Task: estimate the LDA result for MgZnS2 (P3m1, no. 156).
Answer: formation energy -1.19 eV per atom

Q: What does sX-LDA give for CaLa2O4 (Fd-3m, no. 227)?
A: The calculated direct band gap is 5.038 eV.

Task: estimate the LDA result for SrCu2O2 (I4_1/amd, no. 141).
Answer: mean atomic volume 13.8 A^3/atom

Task: estimate the MACE-MPA-0 (machine-learned potential) result for PdGeSi (P4/nmm, no. 129).
Answer: mean atomic volume 16.7 A^3/atom

Task: estimate the PBEsol result for LiLaRu2O6 (P4/mmm, no. 123).
Answer: N(E) within ~0.2 eV of E_F 0.686 states/eV per atom

Task: estimate the PBEsol result for zincblende MnTe (remark: not the ground state).
Answer: magnetic moment per atom 2.42 μB/atom

Q: What does PBEsol give for Na6AsPS8 (Pm, no. 6) (+1% uniaxial strain along [001])?
A: The energy relative to the unstrained structure is 0.101 meV per atom and the tension-positive uniaxial stress is 0.163 GPa.

Q: What does r2SCAN give for Pt6Ag2Zn (Fmmm, no. 69) (+3.6% biaxial strain in the (001) plane)?
A: The first-shell Ag bond distance (max.) is 2.885 Å and the ε_zz (z normal to the (001) plane) is -5.015 %.

Task: estimate the r2SCAN+D3(BJ)+SOC result for Zr6SiP2 (P-62m, no. 189).
Answer: N(E) within ~0.2 eV of E_F 0.291 states/eV per atom

Q: What does r2SCAN give for CsTmS2 (R-3m) (-1% biaxial strain in the (0001) plane)?
A: The maximum local spin moment is 1.848 μ_B.

Task: estimate the rSCAN result for Cs4Au2AsP (Amm2).
Answer: harmonic average of the effective mass of holes over crystal directions 0.882 m_e

Task: estimate the GFN1-xTB (tight binding) result for Al5Ga3P4As4 (P1, no. 1) (-4.5% uniaxial strain along [100]).
Answer: mean atomic volume 17.6 A^3/atom

Task: estimate the r2SCAN result for CoNi2Ge4 (C2/m).
Answer: average of the 9 shortest interatomic distances from the Ni site 2.534 Å

Q: What does GLLB-SC give for ZrSnS2Se2 (P3m1, no. 156) (+1.2% biaxial strain in the (0001) plane)?
A: The harmonic average of the effective mass of holes over crystal directions is 0.803 m_e.

Task: estimate the B1WC result for Na2BePbP2 (P3m1).
Answer: mean atomic volume 21.5 A^3/atom

Q: What does r2SCAN give for VCuAl (P4/nmm) (-1.5% biaxial strain in the (100) plane)?
A: The mean atomic volume is 13.1 A^3/atom.

Q: What does rSCAN give for chalcopyrite MgSiP2 (I-42d, no. 122) (+1% uniaxial strain along [100])?
A: The mean atomic volume is 20.8 A^3/atom.
When unstrained MgSiP2 (I-42d) is measured, the volume is 20.65 Å³/atom (diffraction).

Task: estimate the PBEsol result for ZrMoWO8 (Cm, no. 8) (+1.5% uniaxial strain along [010]).
Answer: a 9.665 Å, unit cell dimension b 6.109 Å, cell length c 6.242 Å, calculated density 4.546 g cm⁻³, nearest-neighbor distance averaged over all atoms 1.812 Å and shortest O–neighbor distance in the first coordination shell 1.760 Å

Task: estimate the LAK result for Zn8S5Se2Te (P3m1, no. 156) (+1.5% biaxial strain in the (0001) plane).
Answer: strong-absorption onset (α = 10 μm⁻¹) 3.779 eV, reflectance (589 nm) 18.74 %, RI at 589 nm 2.526, k at 589 nm 0.008, RI at 193 nm 2.574 and k at 193 nm 2.151

Q: What does rVV10 give for TaWZr2S8 (P3m1)?
A: The wavenumber of the lowest-lying optical phonon at the Brillouin zone centre (negative if imaginary) is 13.45 1/cm.

Task: estimate the PBEsol result for ScAl4N5 (Immm) (-2.4% biaxial strain in the (001) plane).
Answer: harmonic average of the effective mass of holes over crystal directions 0.516 m_e, median photon energy of the optical transitions 8.331 eV and mean in-plane stress σ_∥ (positive = tensile) -15.67 GPa

Q: What does PET-OMat-S (machine-learned potential) give for Zr2HgAl (Amm2, no. 38)?
A: The wavenumber of the lowest-lying optical phonon at the Brillouin zone centre (negative if imaginary) is 81.88 1/cm.

Q: What does r2SCAN+SOC give for Al4BP5 (R3m, no. 160)?
A: The conduction-band effective mass is 0.21 m_e.

Q: What does BLYP give for OsP4 (C222_1, no. 20)?
A: The harmonic average of the effective mass of holes over crystal directions is 0.417 m_e.

Q: What does MACE-MPA-0 (machine-learned potential) give for Au3Zn (Immm, no. 71)?
A: The wavenumber of the lowest-lying optical phonon at the Brillouin zone centre (negative if imaginary) is 54.77 1/cm.

Q: What does r2SCAN give for LaMn2In2B (P4/mmm, no. 123)?
A: The calculated density is 6.981 g cm⁻³, the nearest-neighbor distance averaged over all atoms is 2.514 Å, the a is 4.338 Å, the cell length c is 6.184 Å and the average of the 2 shortest interatomic distances from the Mn site is 2.169 Å.

Q: What does BLYP give for Sc2SbS (R-3m, no. 166)?
A: The N(E) within ~0.2 eV of E_F is 0.513 states/eV per atom and the average v_F is 4.306 10⁵ m/s.

Task: estimate the LDA result for InSbF6 (C2/m) (+3% uniaxial strain along [100], other dimensions held).
Answer: conduction-band effective mass 0.47 m_e

Q: What does AM05 give for AuVS2 (R-3m, no. 166) (at 20 GPa)?
A: The N(E) within ~0.2 eV of E_F is 0.368 states/eV per atom and the average v_F is 4.123 10⁵ m/s.

Q: What does PBEsol give for A15 Cr3Os?
A: The formation energy is 0.03 eV per atom.

Q: What does HSE06 give for Ni7AuSn8 (P-3m1, no. 164)?
A: The mean atomic volume is 17.6 A^3/atom.

Q: What does optB88-vdW give for CaIrAl4Si2 (P4/mmm) (+2.4% shear strain between [100] and [001])?
A: The N(E) within ~0.2 eV of E_F is 0.205 states/eV per atom, the energy relative to the unstrained structure is 1.679 meV per atom and the shearing stress is 1.211 GPa.